{"compound": "Nb₂CN", "space_group": "Pmmn", "method": "DFT-PBEsol", "V/N [Å³ per atom]": 10.8}
{"compound": "MoIr", "space_group": "R-3m", "method": "MACE-MPA-0 (machine-learned potential)", "V/N [Å³ per atom]": 15.0, "measured": "MoIr (Pmma): volume = 14.64 Å³/atom (diffraction)"}
{"compound": "Ba₂SnPbO₆", "space_group": "I4/m", "method": "DFT-r2SCAN", "V/N [Å³ per atom]": 14.9}
{"compound": "Si₂CN₄", "space_group": "Aea2", "method": "DFT-PBE", "V/N [Å³ per atom]": 13.5}
{"compound": "cubic GaSb", "method": "DFT (LDA)", "V/N [Å³ per atom]": 27.8}
{"compound": "Cu3Au-type Ag₃Au", "method": "EAM (force field)", "V/N [Å³ per atom]": 16.8}
{"compound": "Nb3Mo4", "space_group": "C2/m", "method": "PET-MAD-S 1.6 (machine-learned potential)", "V/N [Å³ per atom]": 16.7}
{"compound": "InSb2Se4Br", "space_group": "C2/m", "method": "MACE-MPA-0+D3(BJ) (machine-learned potential)", "V/N [Å³ per atom]": 27.5, "measured": "volume = 27.35 Å³/atom (293 K, diffraction)"}
{"compound": "Al₄AsN₃", "space_group": "Pm3̄m", "method": "PET-OMAD-S (machine-learned potential)", "V/N [Å³ per atom]": 11.0}
{"compound": "Hf₃ZrC₄", "space_group": "Pm3̄m", "method": "DFT-r2SCAN", "V/N [Å³ per atom]": 12.6}
{"compound": "Bi₂Sb₄Se₆Te₃", "space_group": "C2/m", "method": "PBE+D3(BJ)", "V/N [Å³ per atom]": 28.6}
{"compound": "KH₂OBr₃", "space_group": "Pc", "method": "DFT-PBEsol", "V/N [Å³ per atom]": 23.2}
{"compound": "LiAgSnAs₂", "space_group": "P4̄m2", "method": "PBE+D3", "V/N [Å³ per atom]": 23.0}
{"compound": "Zn₃Cd₂HgS₆", "space_group": "Pm", "method": "MACE-MPA-0+D3(BJ) (machine-learned potential)", "V/N [Å³ per atom]": 22.3}
{"compound": "Al₃GaP₄", "space_group": "P4̄3m", "method": "GFN1-xTB (tight binding)", "V/N [Å³ per atom]": 21.6}
{"compound": "TiVSi₄", "space_group": "F222", "method": "DFT-PBEsol", "V/N [Å³ per atom]": 13.2}
{"compound": "antifluorite Mg₂Sn", "space_group": "Fm3̄m", "method": "DFT-r2SCAN", "V/N [Å³ per atom]": 25.8, "measured": "volume = 25.80 Å³/atom (diffraction)"}
{"compound": "AlScInN₃", "space_group": "Imm2", "method": "PET-MAD-S 1.6 (machine-learned potential)", "V/N [Å³ per atom]": 10.7}
{"compound": "rock-salt GeTe", "method": "DFT-PBEsol", "V/N [Å³ per atom]": 25.5, "measured": "volume = 27.16 Å³/atom (diffraction)"}
{"compound": "MgZn₃S₄", "space_group": "Pmn2₁", "method": "DFT-PBEsol", "V/N [Å³ per atom]": 20.0}
{"compound": "La₂AuCuAl₆", "space_group": "P4mm", "method": "DFT-PBEsol", "V/N [Å³ per atom]": 19.8}
{"compound": "InS", "space_group": "Fm3̄m", "method": "PET-MAD-S 1.6 (machine-learned potential)", "V/N [Å³ per atom]": 22.4, "measured": "InS (Pnnm): volume = 23.29 Å³/atom (diffraction)"}
{"compound": "Cu₃Al₂InO₆", "space_group": "C2/m", "method": "MACE-MPA-0 (machine-learned potential)", "V/N [Å³ per atom]": 11.5}
{"compound": "TaVO5", "space_group": "P21/m", "method": "DFT-r2SCAN", "V/N [Å³ per atom]": 12.9, "measured": "TaVO5 (Pnma): volume = 16.19 Å³/atom (diffraction)"}